crystal	space group	functional	remark	magnetic moment [μ_B/atom]	observed
Ni7La2	P6_3/mmc, #194	r2SCAN	the magnetic order is undecided	0.15	saturation moment per atom = 0.08556 μB (in a saturating field, 4.2 K, magnetisation extrapolated from high field)